At the r2SCAN+SOC level, intermetallic Y₂PdAg [No. 123] (+2% (110) biaxial strain) shows a volume of 23.1 Å³/atom.

According to PBE0+SOC, Ag₂Ga₂SeSTe₂ [No. 5] (+1% (001) biaxial strain) has a volume of 27.2 Å³/atom.

At the HSE06 hybrid DFT level, intermetallic La₂Rh [No. 164] shows a volume of 34.9 Å³/atom.

At the DFT-LDA level, molybdenum niobium nitride (MoNb₂N₃) [No. 194] shows a volume of 10.1 Å³/atom.

At the r2SCAN meta-GGA level, calcium palladium fluoride (CaPdF₆) [No. 225] (+2% (111) biaxial strain) shows a volume of 17.9 Å³/atom. In the lab, unstrained CaPdF6 (R-3) shows a volume of 14.18 Å³/atom (diffraction).

According to r2SCAN meta-GGA, BeZn₂S₂Se [No. 156] has a volume of 18.9 Å³/atom.

At the MACE-MPA-0+D3(BJ) (machine-learned potential) level, barium cadmium oxide (BaCdO₂) [No. 152] shows a volume of 20.1 Å³/atom. As measured, BaCdO2 (Pnma) has a volume of 16.86 Å³/atom (diffraction).

According to DFT (PBEsol), intermetallic CrAu₃ [No. 221] has a volume of 16.5 Å³/atom.

At the r2SCAN+rVV10 level, manganese cobalt sulfide (MnCoS₂) [No. 115] shows a volume of 16.0 Å³/atom.

According to AFQMC, zinc blende magnesium monosulfide has a volume of 22.5 Å³/atom. In the lab, MgS (Fm-3m) shows a volume of 17.61 Å³/atom (diffraction).

At the DFT (PBEsol) level, magnesium cadmium zinc oxide (Mg₄CdZnO₆) [No. 164] (uniaxially strained by -0.8% along [0001]) shows a volume of 10.0 Å³/atom.

According to vdW-DF3-opt1, strontium scandium oxide (Sr₃Sc₂O₆) [No. 139] (-2.4% (001) biaxial strain) has a volume of 14.3 Å³/atom.

According to HISS+SOC, intermetallic Mg₄RhPd₂Au [No. 166] (uniaxially strained by -1% along [0001]) has a volume of 15.7 Å³/atom.

According to DFT-LDA, Ta₄VC₂N₃ [No. 156] has a volume of 10.3 Å³/atom.

At the SevenNet-0 (machine-learned potential) level, iridium lead germanide (Ir₆PbGe₅) [No. 155] shows a volume of 16.7 Å³/atom.

According to DFT (PBEsol), Pb8Si7C [R3m] has a volume of 28.1 Å³/atom.